Calculated properties

When LiNbO3-type FeScO3 is calculated with PBEsol+DMFT at 600 K with no U on the anions, the DMFT absorption onset (α = 5 μm⁻¹) in the insulating state is 3.2 eV, the α(633 nm) from DMFT is 0.0 per μm, the 633 nm optical reflectivity within DMFT is 14 %, the energy gap of the paramagnetic state in the DFT+DMFT calculation of optical properties is 2.7 eV and the share of incident solar energy absorbed by a 200 nm thin film in DMFT is 6 %.
We ran PBEsol+DMFT at 600 K with no U on the anions on hexagonal delafossite AgFeO2 and found that its DMFT absorption onset (α = 5 μm⁻¹) in the insulating state is 1.9 eV, its α(633 nm) from DMFT is 6.8 per μm, its 633 nm optical reflectivity within DMFT is 26 %, its energy gap of the paramagnetic state in the DFT+DMFT calculation of optical properties is 1.0 eV and its solar-weighted absorptance of the 200-nm-thick insulator film from dynamical mean-field theory is 50 %. Experiment gives AgFeO2 (3-layer polytype, R-3m) an optical gap of 1.82 eV (powder, diffuse reflectance).
We ran PBEsol+DMFT at 600 K with no U on the anions on cobalt chromium oxide (CoCrO4) in Cmcm and found that its DMFT absorption onset (α = 5 μm⁻¹) in the insulating state is 1.7 eV, its α(633 nm) from DMFT is 11.4 per μm, its 633 nm optical reflectivity within DMFT is 26 %, its energy gap of the paramagnetic state in the DFT+DMFT calculation of optical properties is 1.6 eV and its solar-weighted absorptance of the 200-nm-thick insulator film from dynamical mean-field theory is 51 %.
When pyroxene CaMnGe2O6 is calculated with PBEsol+DMFT at 600 K with no U on the anions, the DMFT absorption onset (α = 5 μm⁻¹) in the insulating state is 3.5 eV, the α(633 nm) from DMFT is 0.3 per μm, the 633 nm optical reflectivity within DMFT is 11 %, the energy gap of the paramagnetic state in the DFT+DMFT calculation of optical properties is 1.6 eV and the share of incident solar energy absorbed by a 200 nm thin film in DMFT is 9.1 %. In experiments on it, the band gap is 3.44 eV (powder, diffuse reflectance).